| Crystal | Symmetry | System | Theory | Remark | Calculated band gap [eV] | experiment |
|---|---|---|---|---|---|---|
| CaPbAl4Se8 (calcium lead aluminum selenide) | P422 | - | HSE06@PBE | - | 3.3 | - |
| Sn3GeO4 | Cm | - | r2SCAN0 | - | 3.1 | - |
| SnSi3C4 | P-43m | under biaxial strain of -0.5% in the (111) plane | PBE0@PBE | - | 3.1 | - |
| In3Cu5O4 | C2/m | - | SCAN | - | 0.0 | - |
| SnSiO4 | Cmmm | - | HSE06 hybrid DFT | - | 3.7 | - |
| TlSbO2 | P4mm | under biaxial strain of -2.25% in the (001) plane | GW (G0W0@PBE) | doubtful: the step to a band edge, which was taken from another method's bands, may not hold here | 1.3 | - |
| W-Mo compound WMo3 | Pmma | - | DFT-LDA | - | 0.0 | - |
| orthorhombic tridymite (silicon dioxide) | C222_1 | ε_[001] = +1%, uniaxial | r2SCAN meta-GGA | - | 6.1 | unstrained SiO2 (hexagonal, P3121): band gap 8.9 eV (direct) |
| diphosphorus triselenide | - | 2D form, uniaxial ΔL/L0 = +1% along the in-plane direction orthogonal to a shortest lattice vector | DFT (PBEsol) | doubtful: the k-points may have missed a band edge, or a crossing of bands | 1.7 | - |
| cubic CsSnBr3 | Pm-3m | +1.2% biaxial strain in the (111) plane | HSE06 hybrid DFT | - | 0.6 | - |
| Ta-Ag compound Ta3Ag | Pm-3n | - | DFT (PBE) | - | 0.0 | - |
| magnesium metagermanate | P4mm | - | PBE0@PBE | - | 3.8 | MgGeO3 (Pbca): optical gap 5.68 eV (polycrystal, 295 K, diffuse reflectance) |
| ScTaSb2Cl2 | P2/m | keeping the ScTaBi2Cl2 lattice | rev-vdW-DF2 | - | 0.0 | - |
| Na2SrSiS4 | I-42m | - | HSE06@PBE | - | 4.1 | Na2SrSiS4 (trigonal): band gap 3.87 eV |
| BiSbTe3 | - | 2D form | HSE06@PBE | - | 1.1 | - |
| MgSiNi3 | Pm-3m | - | revPBE | - | 0.0 | - |
| HfZr3O8 (hafnium zirconium oxide) | Amm2 | - | HSE06@PBE | - | 6.2 | - |
| In3GaSe3S | P3m1 | +0.8% biaxial strain in the (0001) plane | GW (G0W0@PBEsol) | - | 0.8 | - |
| WMo3Se8 (tungsten molybdenum selenide) | Pmm2 | under biaxial strain of +1.5% in the (010) plane | GW (G0W0@PBE) | - | 1.2 | - |
| Mg2CdHg2Se5 (magnesium cadmium mercury selenide) | I-4m2 | - | DFT-LDA | - | 0.4 | - |
| cubic sodium tantalum oxide | - | ε_[001] = +3%, uniaxial | GW (G0W0@PBE) | - | 3.3 | unstrained NaTaO3 (orthorhombic, Pnma): band gap 4.1 eV (direct) |
| Ga6P5As | P-4m2 | ε_[100] = -1%, uniaxial | revPBE | - | 1.5 | - |
| TaNbO5 (tantalum niobium oxide) | Pmm2 | - | DFT (PBE) | - | 1.5 | - |
| B1 thorium monocarbide | - | - | LDA (VWN) | - | 0.0 | band gap 0 eV (a metal, no gap) |